Simulation summary

Compound & Space group & System & Theory & Calculated direct band gap [eV] & lab value \\
\hline
trigonal lanthanum aluminate & P3m1 & - & HSE & 4.366 & LaAlO3 (R-3c): band gap = 5.6 eV (single crystal, optical measurement) \\
4H-SiC & P63mc & - & GW (G0W0 from PBE) & 4.288 & SiC (3C, F-43m): smallest direct gap = 6.0 eV (298 K) \\
tetragonal Li$_{4}$AsH & I4$_{1}$/a & - & HSE06@PBE & 2.040 & - \\
trigonal TiPBr & P3m1 & - & GW (G0W0 from PBE) & 1.918 & - \\
tetragonal lead titanate & P4mm & -1.5% biaxial strain in the (001) plane & GW (G0W0 from PBE) & 4.232 & - \\
ScBiO2Te & I4mm & -1% biaxial strain in the (110) plane & r²SCAN0 & 3.417 & - \\
β-Si3N4 & P63/m & - & PBE0+D3(BJ) & 6.681 & Si3N4 (c (cubic), Fd-3m): band gap = 4.8 eV \\
rhombohedral HfPbLa$_{2}$O$_{6}$ & R$\bar{3}$ & - & HSE06@PBE & 3.786 & - \\
2H-copper gallium oxide & P6$_{3}$/mmc & +1.5% biaxial strain in the (0001) plane & GGA-PBEsol & 1.529 & CuGaO2 (Pna21): optical gap = 1.47 eV (at an unstated temperature, by diffuse reflectance, on a powder) \\
tetragonal GaScBa$_{2}$O$_{4}$F$_{2}$ & I4/mmm & - & GGA-PBE & 3.688 & - \\
BeS & Fm-3m & - & r²SCAN & 4.603 & - \\
rutile magnesium fluoride & P4$_{2}$/mnm & +1% biaxial strain in the (001) plane & HSE06@PBE & 9.276 & unstrained MgF2 (P42/mnm): band gap = 12.4 eV (reflectance) \\
tetragonal yttrium niobate & P$\bar{4}$m2 & - & GW (G0W0 from PBE) & 3.211 & YNbO4 (C2/c): optical gap = 4.1 eV (absorbance spectrum) \\
BaSrTi2O6 & P4/mmm & at 6 GPa & GW (G0W0 from PBE) & 3.265 & BaSrTi2O6 (alloy, Pm-3m): smallest direct gap = 3.96 eV (film, optical transmittance) \\
monoclinic sodium hydroxide & P2$_{1}$/m & -0.8% uniaxial strain along [001] & LDA & 2.631 & - \\
MgPbGe2N4 & Cm & at 10 GPa & PBE+D3 & 1.292 & - \\
monoclinic ordered Ge$_{0.25}$Si$_{0.75}$O$_{2}$ & P2/m & -3.6% uniaxial strain along [100] & rev-vdW-DF2 & 3.978 & - \\
tetragonal HfCdAs$_{2}$O$_{8}$ & I$\bar{4}$m2 & -2.4% biaxial strain in the (001) plane & HSE06@PBE & 5.206 & - \\
BiSbS$_{3}$ & - & free-standing 2D crystal, +1.5% uniaxial strain in its plane, at right angles to a shortest lattice vector, other dimensions held & HSE06@PBE & 1.676 & - \\
monoclinic ordered Ga$_{0.75}$Al$_{0.25}$As & Cm & - & HSE06@PBE & 1.398 & Ga0.75Al0.25As (alloy, F-43m): band gap = 1.81 eV (film, 300 K, direct, reflectivity) \\
monoclinic ordered In$_{0.75}$Ga$_{0.25}$N & Pc & - & r²SCAN & 0.395 & - \\
trigonal ordered Hg$_{0.5}$Zn$_{0.5}$Se & P3m1 & at 1.5 GPa & HSE & 0.658 & - \\
tin diselenide & - & free-standing 2D crystal, on the lattice of SnS2 & WC & 1.050 & - \\
monoclinic ordered W$_{0.5}$Mo$_{0.5}$SSe & Pm & +1.5% biaxial strain in the (001) plane & rev-vdW-DF2 & 1.439 & W0.5Mo0.5SSe (alloy, P63/mmc): optical gap = 1.74 eV (nanostructure, UV-Vis absorbance) \\